First-principles data

- vacancy-ordered double perovskite Cs<sub>2</sub>HfI<sub>6</sub>: DFT-PBE volume per atom 49 A^3/atom [experimental value: volume 43.46 Å³/atom (diffraction)]
- Zr2CN in R-3m: DFT (LDA) volume per atom 12 A^3/atom
- Li<sub>2</sub>Sn<sub>2</sub>O<sub>5</sub> in Ccc2: rigid-ion Morse (force field) volume per atom 16 A^3/atom
- Pd6Ge2Si in P-6: DFT-r2SCAN volume per atom 15 A^3/atom